DFT results

crystal; symmetry; system; functional; result; measured
Al7P3As4; C2, #5; +2% biaxial strain in the (001) plane; PBE; conduction-band effective mass 0.34 m₀; -
RbCl; P63/mmc; -; MACE-MPA-0+D3(BJ) (machine-learned potential); volume 44.4 A^3/atom; RbCl (Fm-3m): volume 35.60 Å³/atom (diffraction)
bcc Au; -; -; PBEsol; "average Fermi velocity 14.06 10⁵ m/s; elastic stiffness constant C11 166.8 GPa; elastic stiffness constant C12 177.0 GPa; elastic stiffness constant C44 72.39 GPa"; -
RuGe; F-43m, #216; -; r²SCAN; calculated Eg 0.34 eV; RuGe (B20 cubic, P213): band gap 0.15 eV (ceramic, electrical resistivity)
Ti2SrBaO6; Fm-3m, #225; +3% uniaxial strain along [111], other dimensions held; rigid-ion Morse (force field); "E(ε) − E(0) 11.19 meV/atom; uniaxial tensile stress (negative in compression) 9.345 GPa"; -
Ga2Ru3Gd5; I213, #199; -; PBE+U; a-axis length 9.707 Å; -
TiZrZn2O6; R-3, #148; R-3 order with 0% unlike pairs; MACE-MPA-0 (machine-learned potential); volume 11.4 A^3/atom; -
Al3ScZn2O8; R-3m, #166; -0.8% biaxial strain in the (0001) plane; CHGNet 0.3.0 (machine-learned potential); "E(ε) − E(0) 1.127 meV/atom; mean in-plane stress σ∥ (positive = tensile) -2.246 GPa"; -